When β-Si₃N₄ (initial space group P63/m) is calculated with PET-MAD-S 1.6 (machine-learned potential), the mean atomic volume is 10.4 Å3/atom. As measured, it has a volume of 10.40 Å³/atom (295 K, diffraction).
We ran PBEsol on NaYSi2O6 in P4/mmm (at 4 GPa) and found that its mean atomic volume is 8.9 Å3/atom.
We ran PBEsol on GaSb in I-4m2 and found that its mean atomic volume is 22.7 Å3/atom.
When GaB₅As₆ in Pmm2, No. 25 (ε_[001] = -2%, uniaxial) is calculated with GFN1-xTB (tight binding), the mean atomic volume is 14.5 Å3/atom.